trigonal InGa3Se3S [P3m1], Cd replacing Ga (site 1 of 3), 16.7% Cd | LAK | calculated largest energy gap near the Fermi level: 0.732 eV | calculated highest occupied to lowest unoccupied eigenvalue gap: 0.000 eV
orthorhombic ScBiO2Te [Fmm2], under -2% of biaxial strain in the (110) plane (on the ordered crystal's own axes) | rSCAN | calculated largest energy gap near the Fermi level: 1.087 eV | calculated highest occupied to lowest unoccupied eigenvalue gap: 1.087 eV
villiaumite (sodium fluoride), Ag replacing Na, 1 in 16 | PBEsol+D3(BJ) | calculated largest energy gap near the Fermi level: 3.289 eV | calculated highest occupied to lowest unoccupied eigenvalue gap: 3.289 eV [observed: undoped NaF (Fm-3m): band gap = 11.5 eV (approximate)]
rhombohedral InGaAl2O6 [R3], Cd replacing In, 1 in 4 | PBE+D3 | calculated largest energy gap near the Fermi level: 2.695 eV | calculated highest occupied to lowest unoccupied eigenvalue gap: 0.000 eV
orthorhombic Cd3SeTe2 [Imm2], Sb replacing Te, 25% Sb | SCAN | calculated largest energy gap near the Fermi level: 0.435 eV | calculated highest occupied to lowest unoccupied eigenvalue gap: 0.000 eV
orthorhombic In2Ga2AlN5 [Imm2], C replacing N (next to 2 Al and 2 In), 20% C | PBEsol | calculated largest energy gap near the Fermi level: 0.518 eV | calculated highest occupied to lowest unoccupied eigenvalue gap: 0.000 eV
trigonal Ca2Mg4AsBi3 [P3m1] | HSEsol | calculated largest energy gap near the Fermi level: 0.998 eV | calculated highest occupied to lowest unoccupied eigenvalue gap: 0.998 eV
matlockite-type BaFCl, neutral native Ba interstitial, 24-atom cell | HSEsol | calculated largest energy gap near the Fermi level: 5.416 eV | calculated highest occupied to lowest unoccupied eigenvalue gap: 0.359 eV
AlSb [P3m1], neutral Al-on-Sb antisite, under +1% of biaxial strain in the (0001) plane, 36-atom cell | HSEsol (remark: doubtful) | calculated largest energy gap near the Fermi level: 0.646 eV | total magnetic moment per cell: 2 μ_B [observed: undoped AlSb (F-43m): band gap = 1.65 eV (indirect)]
trigonal MgZnO2 [P3m1], neutral vacant O site (site 5 of 6), 36-atom cell | HSE06@PBE | calculated largest energy gap near the Fermi level: 1.929 eV | calculated highest occupied to lowest unoccupied eigenvalue gap: 1.929 eV [observed: MgZnO2 (alloy, P63mc): band gap = 4.5 eV (film)]
triclinic SiCO4 [P1] | HSE06@PBE | calculated largest energy gap near the Fermi level: 8.347 eV | calculated highest occupied to lowest unoccupied eigenvalue gap: 8.347 eV
3C-SiC [F-43m], Ga substituting for Si, 1 in 16 | HSE06+D3(BJ) | calculated largest energy gap near the Fermi level: 1.990 eV | calculated highest occupied to lowest unoccupied eigenvalue gap: 0.000 eV | highest spin moment of any atom: 0.072 μ_B [observed: undoped SiC (3C, F-43m): band gap = 2.3 eV (indirect)]
zinc blende gallium(III) nitride [F-43m] | PBEsol | calculated largest energy gap near the Fermi level: 1.722 eV | calculated highest occupied to lowest unoccupied eigenvalue gap: 1.722 eV [observed: band gap = 3.23 eV (cubic, 300 K)]
rhombohedral Ga2PAs [R3m] | rSCAN | calculated largest energy gap near the Fermi level: 1.461 eV | calculated highest occupied to lowest unoccupied eigenvalue gap: 1.461 eV [observed: Ga2PAs (alloy, F-43m): band gap = 2.0 eV (300 K)]
trigonal InGa2N3 [P3m1], Mg replacing In (site 1 of 2), 1 in 6 | r2SCAN | calculated largest energy gap near the Fermi level: 0.968 eV | calculated highest occupied to lowest unoccupied eigenvalue gap: 0.000 eV
cubic germanium(IV) nitride [I-43d] | PBE0@PBE | calculated largest energy gap near the Fermi level: 3.588 eV | calculated highest occupied to lowest unoccupied eigenvalue gap: 3.588 eV
orthorhombic InGaAl2N4 [P222_1], neutral vacant Al site (site 2 of 2), 32-atom cell | PBE+D4 | calculated largest energy gap near the Fermi level: 0.353 eV | calculated highest occupied to lowest unoccupied eigenvalue gap: 0.050 eV
monoclinic GaAl2N3 [Cm], Zn replacing Ga (site 2 of 2), 1 in 6 | PBE (remark: doubtful: the moment doesn't fit the electron count, so bands are partly filled on this k-mesh) | calculated largest energy gap near the Fermi level: 2.940 eV | calculated highest occupied to lowest unoccupied eigenvalue gap: 0.000 eV [observed: GaAl2N3 (alloy, P63mc): band gap = 4.87 eV (film, optical transmittance and reflectance)]
trigonal Mo2S3Se [P-3m1], neutral Se-on-S antisite defect (site 2 of 3), 36-atom cell | HSE06@PBE | calculated largest energy gap near the Fermi level: 1.052 eV | calculated highest occupied to lowest unoccupied eigenvalue gap: 1.052 eV [observed: Mo2S3Se (alloy, P63/mmc): optical gap = 1.79 eV (1 layer, photoluminescence)]
cubic Si5Ge3 [P-43m], Sb replacing Si (next to 3 Ge and 1 Si), 5% Sb | LAK | calculated largest energy gap near the Fermi level: 1.081 eV | calculated highest occupied to lowest unoccupied eigenvalue gap: 0.000 eV
monoclinic Ga6P5As [Cm] | PBE+D3(BJ) | calculated largest energy gap near the Fermi level: 0.684 eV | calculated highest occupied to lowest unoccupied eigenvalue gap: 0.684 eV
molybdenite (molybdenum(IV) sulfide) [P6_3/mmc], neutral native S interstitial, 24-atom cell | HSE06@PBE (remark: doubtful: the cells may differ in a second way, such as a distortion that only some of them made, so their differences needn't come from the stated change) | calculated largest energy gap near the Fermi level: 1.015 eV | calculated highest occupied to lowest unoccupied eigenvalue gap: 1.015 eV
GaAlPAs [Pmm2] | LDA | calculated largest energy gap near the Fermi level: 1.149 eV | calculated highest occupied to lowest unoccupied eigenvalue gap: 1.149 eV
α-silicon nitride, S replacing N (site 3 of 4), 1 in 16 | SCAN | calculated largest energy gap near the Fermi level: 2.386 eV | calculated highest occupied to lowest unoccupied eigenvalue gap: 1.172 eV [observed: undoped Si3N4 (P31c): optical gap = 5.6 eV (powder, diffuse reflectance edge)]
tetragonal Cu2GaAlSe4 [I-4], Sb replacing Se, 1 in 16 | PBEsol | calculated largest energy gap near the Fermi level: 0.441 eV | calculated highest occupied to lowest unoccupied eigenvalue gap: 0.000 eV [observed: undoped CuAl0.5Ga0.5Se2 (alloy): band gap = 2.21 eV (single crystal, 10 K, from A exciton series, wavelength-modulated reflectivity)]
orthorhombic HfTi3O8 [Amm2], F replacing O (site 5 of 6), 12.5% F | HSEsol | calculated largest energy gap near the Fermi level: 3.108 eV | calculated highest occupied to lowest unoccupied eigenvalue gap: 0.495 eV | total magnetic moment per cell: 1 μ_B | highest spin moment of any atom: 0.450 μ_B
rhombohedral yttrium orthoaluminate [R32] | r2SCAN | calculated largest energy gap near the Fermi level: 4.845 eV | calculated highest occupied to lowest unoccupied eigenvalue gap: 4.845 eV
ScInAl2N4 [P3m1], neutral N vacancy (next to 3 Al and 1 Sc), 32-atom cell | PBE | calculated largest energy gap near the Fermi level: 0.973 eV | calculated highest occupied to lowest unoccupied eigenvalue gap: 0.000 eV
orthorhombic SnGeO4 [Cmmm], neutral vacant O site (next to 1 Ge and 2 Sn), 24-atom cell | PBE+D3(BJ) | calculated largest energy gap near the Fermi level: 1.337 eV | calculated highest occupied to lowest unoccupied eigenvalue gap: 1.337 eV
T2-MgAl2C2 [P-3m1], Cu substituting for Mg, 1 in 9 | r²SCAN+D3(BJ) (remark: doubtful: the k-points may have missed a band edge, or a crossing of bands) | calculated largest energy gap near the Fermi level: 2.184 eV
AlN [F-43m], neutral Al vacancy, 54-atom cell | LDA | calculated largest energy gap near the Fermi level: 2.175 eV | calculated highest occupied to lowest unoccupied eigenvalue gap: 0.000 eV [observed: undoped AlN (zincblende, F-43m): band gap = 5.34 eV]
rhombohedral caesium germanium bromide, neutral vacant Br site, 35-atom cell | PBEsol | calculated largest energy gap near the Fermi level: 0.483 eV | calculated highest occupied to lowest unoccupied eigenvalue gap: 0.000 eV